DFT results

Crystal  Space group  Case  Method  Remark  Result  experiment
PbZrO2Br2  P4mm  -  PBE+D3(BJ)  -  lowest optical-branch frequency at the BZ center (negative for an imaginary mode) -49.15 cm^-1  -
In5AlP6  Cm  uniaxially strained by -1.5% along [001]  r2SCAN+D3(BJ)  -  reciprocal of the direction-averaged inverse hole effective mass 0.225 m₀  -
Cu  Fm-3m  -  r²SCAN  -  volume 11.5 Å³/atom  volume = 11.81 Å³/atom (diffraction)
Zn2GaIn3O8  R-3m  -  PET-OMat-S (machine-learned potential)  -  volume 12.6 Å³/atom  -
Sc4In2AlN7  R3m  -  PET-OMat-S (machine-learned potential)  -  G_VRH 112.5 GPa; Young's modulus (Voigt–Reuss–Hill average) 281.6 GPa; elastic stiffness coefficient c11 361.6 GPa; elastic stiffness coefficient c12 117.4 GPa; elastic stiffness coefficient c13 90.42 GPa; elastic stiffness coefficient c33 377.7 GPa  -
CoCuSi2  Pmn21  -  GGA-PBEsol  -  unit-cell parameter a 3.412 angstrom; cell length b 5.126 angstrom; unit-cell edge length c 5.580 angstrom; crystal density 6.079 g/cm³; mean nearest-neighbour (NN) spacing 2.276 angstrom  -
Zr3TiN2  Imma  ordered, space group Ima2  WC  doubtful: it includes the strain energy of another functional's geometry  energy relative to the Amm2 ordering 6.727 meV/atom  -
Ba2PbHf3O9  P4/mmm  -  LDA  -  calculated direct band gap 3.297 eV  -
CaCH2O3Cl  C2/m  -1% biaxial strain in the (001) plane  GGA-PBEsol  -  volume 11.4 Å³/atom  unstrained CaCH2O3Cl (C2/m): volume = 11.88 Å³/atom (diffraction)
K2AuGaH6  Fm-3m  at 3 GPa  PET-OMAD-S (machine-learned potential)  -  volume 11.0 Å³/atom  -
Zn2HfSnO6  R3  -  LDA  -  calculated direct band gap 2.655 eV  -
Mg2Co3Cu3C2  P-4m2  -  WC  doubtful: it includes the strain energy of another functional's geometry  ΔHf 0.08 eV atom⁻¹  -